formula, space group, case, functional, remark, bulk modulus B_0 [GPa], observed
Sc₃InAl₂N₆ (scandium indium aluminum nitride), "C2, No. 5", -, PET-OMat-S (machine-learned potential), -, 201, -
Al2PAs, F-43m, -, DFT-r2SCAN, -, 83, -
zincblende SnC, -, -, DFT (LDA), -, 145, -
ScYAl₂N₄ (scandium yttrium aluminum nitride), "P2/m, No. 10", in the unit cell of ScInAl₂N₄, DFT-PBEsol, -, 255, -
hexagonal HfB₂, -, -, SevenNet-l3i5 (machine-learned potential), -, 256, "bulk modulus 282 GPa (powder, radial X-ray diffraction under pressure)"
ordered BaTe₀.₂₅Se₀.₇₅, "Pm3̄m, No. 221", -, DFT-PBE, -, 34, -
cubic BiK₃, -, -, PET-OMat-S (machine-learned potential), -, 12, -
ordered InP₀.₈₇₅As₀.₁₂₅, "Cm, No. 8", -, PET-MAD-S 1.6 (machine-learned potential), -, 63, -
ordered InSb₀.₇₅P₀.₂₅, "P4̄3m, No. 215", -, DFT (LDA), -, 51, -
chalcopyrite AlAgTe₂, -, -, DFT-PBE, -, 51, -
PbSrSn₂O₆ (lead strontium tin oxide), "Fm3̄m, No. 225", -, DFT-r2SCAN, -, 169, -
ordered CdSe₀.₅Te₀.₅, "P3m1, No. 156", -, bond-order (force field), -, 43, -
alpha-PbCsI₃, -, -, DFT-r2SCAN, -, 17, "PbCsI3 (orthorhombic Pnma): bulk modulus 27.7 GPa (298 K, synchrotron XRD)"
Rh₂As (rhodium arsenide), "Fm3̄m, No. 225", -, DFT-PBEsol, -, 213, -
In₆As₅Sb, "Pm, No. 6", -, DFT-PBE, -, 46, -
ordered W₀.₅Mo₀.₅Te₂, "P6̄m2, No. 187", -, rev-vdW-DF2, -, 40, -
Al₆P₅As, "P3m1, No. 156", -, SevenNet-0 (machine-learned potential), -, 84, -
NaCdP (sodium cadmium phosphide), "P6₃mc, No. 186", -, PBE+D3(BJ), -, 32, -
CrAsO₄, "Cmcm, No. 63", -, PET-OMat-S+D3(BJ) (machine-learned potential), not the ground state, 106, -
ordered Cs₀.₅Rb₀.₅I, "P4/mmm, No. 123", -, DFT-PBEsol, -, 13, -
Fe-Pt-Mn-Ni compound Fe₇PtMnNi₅, "P4mm, No. 99", -, MACE-MPA-0 (machine-learned potential), -, 174, -
Sr₂SnPbO₆ (strontium tin lead oxide), "Fm3̄m, No. 225", -, MACE-MPA-0+D3(BJ) (machine-learned potential), -, 135, -
Y₂Sc₃InN₆ (yttrium scandium indium nitride), "P3m1, No. 156", -, SevenNet-l3i5 (machine-learned potential), -, 178, -
Ba2AlTaO6, P4/mmm, -, SevenNet-0 (machine-learned potential), -, 149, -